DFT results

Mo2N3W (space group #12) | DFT (PBEsol) | calculated band gap Eg: 0.00 eV
MoNbRu2 (space group #123) | PET-OMAD-S (machine-learned potential) (remark: without LO-TO splitting) | ω_max(Γ): 212 cm-1
ordered WSe1.5Te0.5, 2D sheet | r²SCAN+rVV10 (remark: doubtful) | electron affinity (EA): 3.90 eV
cadmium(II) sulfide (CdS) (space group #119), using the MnS cell parameters | DFT-LDA | calculated band gap Eg: 1.68 eV; vs experiment: unstrained CdS (P63mc): band gap 2.45 eV (298 K)
PtSi2Ti (space group #31), (001) in-plane biaxial strain of +2% | DFT (PBE) | calculated band gap Eg: 0.00 eV
NbSi6Ta2 (space group #21), (001) in-plane biaxial strain of +0.8% | DFT (PBE) | atomic volume: 14.9 Å3/atom
BaZrO2I2 (space group P4mm) | r2SCAN meta-GGA | calculated min. direct gap: 2.246 eV
ScInAlGaO6 (space group R3), -2.25% biaxial strain in the (0001) plane, other dimensions held | DFT (PBEsol) | mean nearest-neighbor separation: 1.920 angstrom | min. Ga–1NN distance: 1.923 angstrom | longest Ga–neighbour distance in the first coordination sphere: 2.041 angstrom
ZrO2 (space group P42/nmc) | PET-OMat-S (machine-learned potential) | atomic volume: 11.6 Å3/atom; vs experiment: volume 11.16 Å³/atom (diffraction)
GaAl5PAs5 (space group Cm) | MACE-MPA-0 (machine-learned potential) | Debye temperature from elastic constants: 369.1 K
IrPt3Si4 (space group #6) | MS2 | density of electronic states g(E) within roughly 0.2 eV on either side of the Fermi level: 0.224 states/eV per atom
ordered In0.5Ga0.5N (space group #156), -1% [0001] uniaxial strain | DFT (PBEsol) (remark: doubtful: the gap is so narrow that the bands may be inverted) | hole effective mass (harmonic mean over directions): 0.156 m_0
Co3Fe2Pt3 (space group #99) | DFT (PBEsol) | E_form: -0.10 eV per atom
cubic lead zirconium oxide | HSE06@PBE | calculated min. direct gap: 3.478 eV
GeNi2Pd2Si3 (space group #6), under biaxial strain of -1.5% in the (001) plane, other dimensions fixed | MACE-MPA-0 (machine-learned potential) | elastic strain energy: 6.724 meV per atom | mean in-plane normal stress in the tension-positive convention: -5.508 GPa
Al2GaSb3 (space group #8) | PET-MAD-S 1.6 (machine-learned potential) | atomic volume: 29.3 Å3/atom
LiO8Ta3 (space group #59) | SevenNet-l3i5 (machine-learned potential) (remark: without LO-TO splitting) | ω_max(Γ): 977 cm-1
ordered CdSe0.5S0.5, 2D sheet | DFT (PBE) | electron affinity (EA): 4.61 eV
lithium selenogallate (LiGaSe2) (space group #115), Pm site ordering, fraction of unlike pairs = 67% | revPBE+D3(BJ) | ΔE vs. R3m order: -82.06 meV per atom
Cu4PtNi2Al (space group R-3m), at 3 GPa | DFT (PBEsol) | ΔV/V: -1.524 %
NbPt3 (space group #221) | DFT-LDA | calculated band gap Eg: 0.00 eV
tantalum phosphide (TaP) (space group #109), -4.5% [100] uniaxial strain | PET-OMAD-S (machine-learned potential) | elastic strain energy: 24.42 meV per atom | uniaxial stress (tension positive): -11.48 GPa
ordered InP0.125As0.875 (space group #121), at p = 0.5 GPa | DFT (PBEsol) | a-axis length: 6.051 angstrom | unit-cell parameter c: 24.17 angstrom | crystallographic density Dx: 5.533 g/cc | mean nearest-neighbor separation: 2.605 angstrom | min. P–1NN distance: 2.559 angstrom | longest P–neighbour distance in the first coordination sphere: 2.559 angstrom
wurtzite InAs (space group P63mc), +2% biaxial strain in the (0001) plane | r²SCAN+D3(BJ) | elastic strain energy: 8.808 meV per atom | mean in-plane normal stress in the tension-positive convention: 2.398 GPa
Au2LiSb2 (space group #139) | DFT (PBE) | density of electronic states g(E) within roughly 0.2 eV on either side of the Fermi level: 0.275 states/eV per atom
Ta2O5 (space group Cmmm), +3% uniaxial strain along [100], other dimensions held | DFT (PBE) (remark: without LO-TO splitting) | ω_max(Γ): 785 cm-1
Al3AsP2 (space group #44), -1.5% [001] uniaxial strain | DFT (PBEsol) | εs: 10.8
BaO6SrZr2 (space group #123), under +3.6% shear between [100] and [001] | rigid-ion Morse (force field) | elastic strain energy: 4.479 meV per atom | shear stress component: 2.737 GPa
C6HfNbTi4 (space group #156) | DFT (PBEsol) | crystallographic density Dx: 7.059 g/cc | mean nearest-neighbor separation: 2.179 angstrom | a-axis length: 3.101 angstrom | unit-cell parameter c: 15.11 angstrom | average distance from the Ti site to its 6 nearest neighbors: 2.170 angstrom
Cu7InO4 (space group #12), (001) in-plane biaxial strain of +2.25% | r2SCAN meta-GGA | atomic volume: 14.2 Å3/atom
N6Nb2Ta3V (space group #174) | DFT (PBE) | atomic volume: 11.2 Å3/atom
C2TaTi (space group #59), under +1.5% shear between [001] and [100] | r2SCAN meta-GGA | lowest zone-centre optic mode frequency (negative when imaginary): 119.9 cm-1